Computed values

MgHfO3 (R32) | DFT-PBEsol | εs: 15.0
In2GaAlO6 (R3) | PBE+D2 | calculated Eg (direct): 2.080 eV
cubic PbTiO3 (Pm-3m), input space group Pmmm, No. 47 | DFT-PBEsol (remark: without LO-TO splitting) | highest phonon wavenumber at q = 0 (without LO–TO splitting): 487 cm^-1; vs measured: PbTiO3 (tetragonal, P4mm): highest zone-centre phonon 794 cm⁻¹ (single crystal, A1(LO3) mode, Raman)
Mg3Hg3Se5S (Cm) | DFT-PBE | cell length a: 7.479 Å | b-axis length: 12.96 Å | unit-cell parameter c: 7.394 Å | mass per unit volume: 5.421 g cm⁻³ | average nearest-neighbor distance ⟨dNN⟩: 2.579 Å | β (conventional cell): 109.7 °
ordered CdS0.5Se0.5 (P-4m2) | r2SCAN+D3(BJ) | Hill-averaged shear modulus GH: 15.53 GPa | Young's modulus (Voigt–Reuss–Hill average): 42.83 GPa | elastic stiffness constant C11: 85.88 GPa | elastic stiffness constant C12: 38.39 GPa | elastic stiffness constant C13: 53.45 GPa
ScSn3Si4 (Pm-3m) | r2SCAN+rVV10 | density of states within about 0.2 eV of the Fermi energy: 0.583 states/eV per atom
ordered In0.5Ga0.5As (P3m1), -1.6% biaxial strain parallel to (0001) | MACE-MPA-0 (machine-learned potential) | lowest zone-center optical phonon frequency (negative if imaginary): 37.35 cm^-1
low quartz (SiO2), -1% biaxial strain parallel to (0001) | PET-OMat-S (machine-learned potential) (remark: without LO-TO splitting) | highest phonon wavenumber at q = 0 (without LO–TO splitting): 1134 cm^-1; vs measured: unstrained SiO2 (P3221): highest zone-centre phonon 1157 cm⁻¹ (1.5 K, infrared reflectivity fit)
InGaPSb (P3m1), shear strain of +3% between the [1-100] and [11-20] directions | PBE+SOC | density of states within about 0.2 eV of the Fermi energy: 0.140 states/eV per atom
CsCl-type IrAl | DFT-PBEsol | bulk modulus B: 250 GPa
Fe2Ni3 (R-3m), +1.5% biaxial strain parallel to (0001) | DFT-PBE | magnetization M: 1.40 μB per atom; vs measured: unstrained Fe0.4Ni0.6 (alloy, Fm-3m): saturation moment per atom 1.45 μB
ordered Sn0.5Ge0.5Te (Pmn21) | rev-vdW-DF2 | cell length a: 4.315 Å | b-axis length: 11.95 Å | unit-cell parameter c: 4.649 Å | mass per unit volume: 6.186 g cm⁻³ | average nearest-neighbor distance ⟨dNN⟩: 2.887 Å | distance from germanium to the closest atom in its first coordination shell: 2.783 Å